Q: What does LDA give for Ca2LiNS [#123]?
A: The volume is 16.6 Å³ per atom.

Task: estimate the vdW-DF result for Rb3VO4 [P-43m].
Answer: mean electron mass 0.74 electron masses

Task: estimate the r2SCAN result for Cd3SSeTe [#8].
Answer: energy of formation -0.70 eV per atom

Q: What does Tersoff (force field) give for hexagonal-diamond Ge [#194] (+1% uniaxial strain along [1-100])?
A: The volume is 22.8 Å³ per atom.
Measurements on unstrained Ge (Fd-3m) find a volume of 22.64 Å³/atom (298 K, diffraction).